Computed values

Compound, Space group, Case, Method, Result, experiment
θ-Al2O3, C2/m, "lead at the aluminum position (PbAl) (4-fold site), 1 in 16", r2SCAN, lattice constant a 11.95 Å; lattice constant b 2.950 Å; lattice constant c 5.716 Å; mean distance from the doped site to its 4 nearest neighbours 2.119 Å; change in volume per atom 4.278 %, -
Al3B4N6As, R3m, "phosphorus at the nitrogen position (PN) (site 1 of 6), 16.7% P", r2SCAN, lattice constant a 3.033 Å; lattice constant c 52.01 Å; mean distance from the doped site to its nearest neighbour 1.907 Å; change in volume per atom 10.10 %, -
Ir2La5O12, C2/m, "ruthenium at the iridium position (RuIr), 1 in 4", r2SCAN, lattice constant a 12.87 Å; lattice constant b 6.198 Å; lattice constant c 7.678 Å; mean distance from the doped site to its 6 nearest neighbours 2.003 Å; change in volume per atom -0.023 %, -
beta-NaFeO2-type MgSiN2, -, "rhenium at the magnesium position (ReMg), 12.5% Re", HSE06, lattice constant a 5.246 Å; lattice constant b 6.537 Å; lattice constant c 4.947 Å; mean distance from the doped site to its 4 nearest neighbours 2.176 Å; change in volume per atom 0.330 %, -
GaInLa2, P4/mmm, -, r2SCAN, lattice constant a 3.851 Å; lattice constant c 7.794 Å; density 6.641 g/cm³; mean distance to the nearest neighbour 3.317 Å; shortest distance between two atoms 3.284 Å, -
zinc-blende BeSe, F-43m, "Si substituting for Se, 1 in 27", r2SCAN, lattice constant a 5.166 Å; mean distance from the doped site to its 4 nearest neighbours 2.293 Å; change in volume per atom 0.233 %, -
Cr4N, Fdd2, -, PBEsol, lattice constant a 8.481 Å; lattice constant b 9.221 Å; lattice constant c 5.217 Å; density 7.228 g/cm³; mean distance to the nearest neighbour 1.890 Å; shortest distance between two atoms 1.886 Å, -
TiZrSe4, P2/m, "bismuth at the selenium position (BiSe) (next to 2 Ti and 1 Zr), 1 in 16", r2SCAN+D3(BJ), lattice constant a 6.099 Å; lattice constant b 3.680 Å; lattice constant c 6.364 Å; mean distance from the doped site to its 3 nearest neighbours 2.949 Å; change in volume per atom 0.565 %, -
Pt5MgAs, P4/mmm, -, r2SCAN, lattice constant a 3.950 Å; lattice constant c 7.125 Å, -
OsNbSb, F-43m, -, r2SCAN, lattice constant a 6.200 Å, -
CuCNS, P63mc, -, r2SCAN, lattice constant a 3.784 Å; lattice constant c 10.92 Å, "a = 3.85, c = 10.938 Å"
Mg2ScSn, P4/mmm, -, r2SCAN, lattice constant a 4.356 Å; lattice constant c 4.563 Å, -
C49 HfSi2, Cmcm, "Ga substituting for Si (next to 6 Hf and 2 Si), 2.78% Ga", r2SCAN, lattice constant a 3.660 Å; lattice constant b 14.60 Å; lattice constant c 3.646 Å; mean distance from the doped site to its 8 nearest neighbours 2.724 Å; change in volume per atom 0.270 %, -
Al2Pt5Y, I4/mmm, -, r2SCAN, lattice constant a 4.092 Å; lattice constant c 15.09 Å; density 14.70 g/cm³; mean distance to the nearest neighbour 2.654 Å; shortest distance between two atoms 2.574 Å, "a = 4.075, c = 14.948 Å (polycrystal, Guinier powder X-ray diffraction)"
In2PAs, R3, "selenium at the arsenic position (SeAs) (site 1 of 2), 1 in 8", r2SCAN, lattice constant a 10.43 Å; lattice constant c 12.75 Å; mean distance from the doped site to its 4 nearest neighbours 2.782 Å; change in volume per atom 0.867 %, -
Fe2ZrSr3O9, P-3m1, "manganese at the iron position (MnFe), 1 in 6", r2SCAN, lattice constant a 5.552 Å; lattice constant c 6.834 Å; mean distance from the doped site to its 6 nearest neighbours 1.912 Å; change in volume per atom -0.047 %, -
Cd3BeS2Te2, R3m, -, HSE06, lattice constant a 4.228 Å; lattice constant c 41.78 Å; density 5.126 g/cm³; mean distance to the nearest neighbour 2.454 Å; shortest distance between two atoms 2.065 Å, -
Nb2ZrSnS8, P3m1, "aluminum at the tin position (AlSn), 1 in 4", r2SCAN+D3(BJ), lattice constant a 3.508 Å; lattice constant c 23.25 Å; mean distance from the doped site to its 6 nearest neighbours 2.423 Å; change in volume per atom -1.966 %, -
SnPdF6, P-31c, "bismuth at the palladium position (BiPd), 16.7% Bi", r2SCAN, lattice constant a 5.204 Å; lattice constant c 9.945 Å; mean distance from the doped site to its 6 nearest neighbours 2.272 Å; change in volume per atom 4.837 %, -
TiZrPb2O6, R3m, "antimony at the lead position (SbPb) (site 2 of 2), 1 in 8", r2SCAN, lattice constant a 5.739 Å; lattice constant c 14.32 Å; mean distance from the doped site to its 3 nearest neighbours 2.046 Å; change in volume per atom 0.713 %, -
Pd4SrSi, Pmma, "yttrium at the strontium position (YSr), 1 in 4", r2SCAN, lattice constant a 7.834 Å; lattice constant b 3.837 Å; lattice constant c 7.035 Å; mean distance from the doped site to its 13 nearest neighbours 3.170 Å; change in volume per atom -2.173 %, -
Ti4NbAl11, P4mm, "Zr substituting for Nb, 1 in 4", r2SCAN, lattice constant a 3.916 Å; lattice constant c 16.52 Å; mean distance from the doped site to its 12 nearest neighbours 2.865 Å; change in volume per atom 0.553 %, -
IrCa4O6, R-3c, "hafnium at the calcium position (HfCa) (6-fold site), 1 in 16", r2SCAN, lattice constant a 9.335 Å; lattice constant c 11.16 Å; mean distance from the doped site to its 6 nearest neighbours 2.108 Å; change in volume per atom -0.542 %, -
Ru6ZrSc5, C2/m, "tantalum at the scandium position (TaSc) (site 3 of 3), 1 in 10", r2SCAN, lattice constant a 7.834 Å; lattice constant b 13.57 Å; lattice constant c 4.527 Å; mean distance from the doped site to its 8 nearest neighbours 2.711 Å; change in volume per atom -0.402 %, -
EuFCl, P4/nmm, -, PBEsol, lattice constant a 4.020 Å; lattice constant c 6.909 Å, a = 4.127 Å (PbFCl type)
Ca2CuFeO3S, P4/nmm, -, PBEsol, lattice constant a 3.746 Å; lattice constant c 14.78 Å; density 4.478 g/cm³; mean distance to the nearest neighbour 2.115 Å; shortest distance between two atoms 1.887 Å, "a = 3.829, c = 14.959 Å (300 K, synchrotron powder X-ray diffraction)"
Bi5S7, C2/m, -, r2SCAN, lattice constant a 13.24 Å; lattice constant b 4.145 Å; lattice constant c 12.02 Å, -
MgCdTe2, Cm, -, HSE06, lattice constant a 15.28 Å; lattice constant b 4.612 Å; lattice constant c 7.964 Å, -
Ga2MnMo3C2, P3m1, -, r2SCAN, lattice constant a 3.024 Å; lattice constant c 12.93 Å; density 8.211 g/cm³; mean distance to the nearest neighbour 2.235 Å; shortest distance between two atoms 2.015 Å, -
YScIn2N4, I-4m2, -, r2SCAN, lattice constant a 4.733 Å; lattice constant c 9.242 Å; density 6.731 g/cm³; mean distance to the nearest neighbour 2.279 Å; shortest distance between two atoms 2.237 Å, -
InSb5Te9, P3m1, -, r2SCAN+D3(BJ), lattice constant a 4.279 Å; lattice constant c 30.70 Å, -
LaAgZn2, Fm-3m, "Sn substituting for Zn, 1 in 16", r2SCAN, lattice constant a 6.953 Å; mean distance from the doped site to its 8 nearest neighbours 3.079 Å; change in volume per atom 1.619 %, -